Simulation summary

With DFT-HSE06, we obtain for a sheet of Bi4S3Te3 (space group C2/m) (2 layers) a calculated minimum direct band gap of 0.519 eV. In the lab, bulk Bi2Te1.5S1.5 (alloy, R-3m) shows a band gap of 0.2 eV (ARPES at 10-80 K).

With optB88-vdW, we obtain for Hf1 S1 Se1 (space group P3m1) a calculated minimum direct band gap of 1.573 eV.